Calculated properties

| compound | space group | system | expt. | theory | remark | result |
|---|---|---|---|---|---|---|
| InAlSb2 | P-4m2 | - | - | DFT-LDA | without LO-TO splitting | highest-frequency Γ mode without LO–TO splitting 322 cm-1 |
| ordered BeSn0.5Si0.5As2 | I-4 | - | - | DFT (PBEsol) | doubtful | direction-averaged optical dielectric constant 12.36; direction-averaged n(0) 3.515 |
| Cu1 Pt5 Zn2 | I4/mmm | - | - | PET-OMAD-S (machine-learned potential) | without LO-TO splitting | highest-frequency Γ mode without LO–TO splitting 223 cm-1 |
| 2H-YCuO2 | P63/mmc | - | - | DFT-LDA | - | volume per atom 15 Å³ per atom |
| ordered Sc0.5Al0.5N | C2/m | - | - | LAK | - | calculated minimum direct energy gap 2.380 eV |
| Co2Al2GaSi | Imma | - | - | r2SCAN meta-GGA | - | volume per atom 13 Å³ per atom |
| Cr2 V3 W7 | Immm | +2.4% (100) biaxial strain | - | DFT-LDA | - | calculated band gap 0.0 eV |
| Al2 Ga2 In3 P7 | R3m | - | - | r2SCAN meta-GGA | - | unit cell dimension a 3.995 Å; unit-cell edge length c 68.77 Å; theoretical density 3.955 g cm⁻³; mean distance to the closest neighbouring atom 2.402 Å |
| Au1 Ba1 Cu1 Zn1 | R3m | - | - | SevenNet-l3i5 (machine-learned potential) | - | volume per atom 25 Å³ per atom |
| Ba3 In1 O1 | Pm-3m | - | - | DFT (PBEsol) | - | D(E) averaged from about 0.2 eV below to about 0.2 eV above EF 0.924 states/eV per atom; Hill shear modulus 17.54 GPa; Young's modulus (Voigt–Reuss–Hill average) 45.36 GPa; C11 57.36 GPa; C12 26.06 GPa; C44 18.93 GPa |
| cinnabar-type HgSe | P3221 | - | HgSe (F-43m): highest zone-centre phonon = 132 cm⁻¹ (far-infrared reflectivity) | r2SCAN+D3(BJ) | without LO-TO splitting | highest-frequency Γ mode without LO–TO splitting 223 cm-1 |
| Pb2SrHf2O7 | I4/mmm | - | - | DFT (PBEsol) | without LO-TO splitting | highest-frequency Γ mode without LO–TO splitting 735 cm-1 |
| Cd1 Hg2 Sn1 Te4 | I-4 | in the CdHg2ZnTe4 lattice | - | MACE-MPA-0 (machine-learned potential) | without LO-TO splitting | highest-frequency Γ mode without LO–TO splitting 154 cm-1 |
| RhGe2 | Fm-3m | - | - | HSE06 hybrid DFT | - | calculated band gap 0.0 eV |
| ordered CuGaS0.5Te1.5 | C2 | - | - | DFT (PBEsol) | - | hole effective mass (harmonic mean over directions) 0.179 m₀; Hill shear modulus 28.72 GPa; Young's modulus (Voigt–Reuss–Hill average) 74.67 GPa; Hill-averaged Poisson ratio 0.300; polycrystalline longitudinal elastic wave velocity vl 4.163 km/s |
| In1 S1 Se1 | P21/c | - | - | PET-OMat-S (machine-learned potential) | - | bulk modulus K 25 GPa |